LaNiSn2 (Cmcm): theory against experiment

### Debye temperature
| source | value | notes |
|---|---|---|
| DFT (r2SCAN) | 261 K | calculated |
| measured | 258 K | calorimetric, low-temperature heat capacity |